{"formula": "Nb2TaPO10", "sg": "P-4, No. 81", "xc": "PET-OMat-S+D3(BJ) (machine-learned potential)", "modulus of rigidity (Hill average) [GPa]": 44.85, "Hill Young's modulus EH [GPa]": 102.9, "elastic stiffness coefficient c11 [GPa]": 145.1, "elastic stiffness coefficient c12 [GPa]": -13.56, "elastic stiffness coefficient c13 [GPa]": 22.09, "elastic stiffness coefficient c33 [GPa]": 88.50}
{"formula": "hafnium oxide", "sg": "P4_2/nmc, No. 137", "xc": "DFT (PBEsol)", "remark": "without LO-TO splitting", "highest phonon wavenumber at q = 0 (without LO–TO splitting) [cm-1]": 663, "lab value": "HfO2 (P21/c): highest zone-centre phonon 773 cm⁻¹ (Raman scattering)"}
{"formula": "AlGaIn2O6", "sg": "R3, No. 146", "case": "+1% biaxial strain in the (11-20) plane", "xc": "SevenNet-l3i5 (machine-learned potential)", "cell volume per atom [Å³/atom]": 11.3}
{"formula": "BiSb3Se6", "case": "ultrathin sheet", "xc": "DFT (PBEsol)", "remark": "doubtful: the cells may differ in a second way, such as a distortion that only some of them made, so their differences needn't come from the stated change", "E_vac − E_CBM [eV]": 4.07}